First-principles data

Task: estimate the EAM (force field) result for CoCuNi in #156 (remark: without LO-TO splitting).
Answer: ω_max(Γ) 271 1/cm

Task: estimate the PBEsol result for HfTiCN in R3m.
Answer: density 9.757 g/cm³, mean nearest-neighbor separation 2.186 Å, a 3.125 Å, lattice constant c 15.24 Å and ⟨d⟩ from the Ti site to its 6 NNs 2.175 Å

Task: estimate the PBEsol result for GeSiTi in #43 (+0.8% (001) biaxial strain).
Answer: a 4.922 Å, length of lattice vector b 8.699 Å, lattice constant c 8.339 Å, density 5.528 g/cm³, mean nearest-neighbor separation 2.591 Å and shortest center-to-vertex distance in the Ge coordination polyhedron 2.592 Å

Task: estimate the PBE result for PdAuSn2 in P-3m1.
Answer: a 4.239 Å, lattice constant c 5.678 Å, density 10.16 g/cm³, mean nearest-neighbor separation 2.799 Å, shortest center-to-vertex distance in the Pd coordination polyhedron 2.786 Å and maximum first-shell Pd–neighbour separation r_max 2.839 Å

Q: What does r²SCAN+rVV10 give for ordered Ge₀.₁₂₅Si₀.₈₇₅C in #156 (uniaxial [0001] strain of -1%)?
A: The electron band mass is 0.35 m0.

Q: What does rVV10 give for HfPdTe4 in P2/m?
A: The lowest zone-centre optic mode frequency (negative when imaginary) is -51.77 1/cm.

Task: estimate the MACE-MPA-0 (machine-learned potential) result for Ba2PbTiO6 in P4/mmm.
Answer: volume 15 Å³/atom

Q: What does PW91 give for FeO in #225 (-1% (001) biaxial strain)?
A: The density of states within about 0.2 eV of the Fermi energy is 0.610 states/eV per atom, the mean carrier speed at the Fermi energy is 3.273 10⁵ m/s, the spin polarization near the Fermi level is -99.52 % and the maximum atom-resolved spin moment is 3.637 μB.
Measurements on FeO (Fm-3m) find an ordered moment of 4.03 μB (for Fe, for the composition Fe₀.₉₉O, at 8 K, by neutron diffraction, on a powder).

Q: What does PET-OMat-S (machine-learned potential) give for PbVNAs in P3m1?
A: The C44 is 1.26 GPa and the ν (Hill average) is 0.442.

Task: estimate the PBEsol result for Ag₆Mo in #225 (remark: doubtful).
Answer: formation enthalpy 0.6 eV/atom

Task: estimate the r2SCAN result for CNRuW in #187.
Answer: density of states within about 0.2 eV of the Fermi energy 0.640 states/eV per atom

Task: estimate the PBEsol result for FeLaO₃ in #221.
Answer: magnetization M 0.5 Bohr magnetons per atom
Measurements on FeLaO3 (orthorhombic perovskite, Pnma) find a saturation moment per atom of 0.0088 μB (single crystal, in a saturating field, weak ferromagnetic moment of canted antiferromagnet).

Task: estimate the PBEsol result for defect chalcopyrite CdGa2Te4 in I-4.
Answer: B0 30 GPa

Q: What does MACE-MPA-0 (machine-learned potential) give for ordered Sn₀.₂₅Ge₁.₇₅C in #8?
A: The volume is 16 Å³/atom.

Task: estimate the rev-vdW-DF2 result for SeSnTe in #160 (cell parameters taken from MoSeTe).
Answer: density of states within about 0.2 eV of the Fermi energy 0.647 states/eV per atom and mean carrier speed at the Fermi energy 7.200 10⁵ m/s

Task: estimate the PBE+D3 result for HgMg₂S₄Zn in #99.
Answer: density of states within about 0.2 eV of the Fermi energy 0.078 states/eV per atom